Task: estimate the SevenNet-0 (machine-learned potential) result for TiTaBi (P4/nmm, #129).
Answer: volume per atom 20.0 A^3/atom

Task: estimate the PET-OMat-S (machine-learned potential) result for CaMgGeSiN₄ (I4̄, #82) (superlattice with 1/1 periodicity).
Answer: volume per atom 12.2 A^3/atom

Task: estimate the HSE12 result for Sr₂LiCuP₂ (Pmm2, #25) (superlattice with 2/2 periodicity).
Answer: volume per atom 21.6 A^3/atom

Task: estimate the PET-OMat-S (machine-learned potential) result for Ir₃Au₂ (R3̄m, #166).
Answer: volume per atom 15.8 A^3/atom

Q: What does hybrid DFT (HSE06) give for Sc₈FeRuCo₂ (P422, #89) (superlattice with 1/1 periodicity)?
A: The volume per atom is 18.8 A^3/atom.

Task: estimate the DFT (r2SCAN) result for wurtzite InP (P63mc).
Answer: volume per atom 25.7 A^3/atom
In the lab, InP (F-43m) shows a volume of 25.03 Å³/atom (diffraction).

Q: What does DFT (PBEsol) give for Hf₂RuRh (P4/mmm, #123) (superlattice with 1/1 periodicity)?
A: The volume per atom is 16.8 A^3/atom.

Task: estimate the MS0 result for LiPdAu (P-4m2) (2 + 2 superlattice).
Answer: volume per atom 17.3 A^3/atom

Task: estimate the DFT (r2SCAN) result for MgZnC (P4/nmm, #129) (superlattice with 1/1 periodicity).
Answer: volume per atom 12.2 A^3/atom

Task: estimate the HISS result for Ba2Pt2InSnGe4 (P4mm) (2 + 2 superlattice).
Answer: volume per atom 23.1 A^3/atom

Task: estimate the DFT (r2SCAN) result for Zr₄Co₄NiPd (Pmmm, #47) (superlattice with 1/1 periodicity).
Answer: volume per atom 15.4 A^3/atom

Task: estimate the DFT (PBEsol) result for TiVB₂ (C2/m, #12) (superlattice with 2/2 periodicity).
Answer: volume per atom 9.6 A^3/atom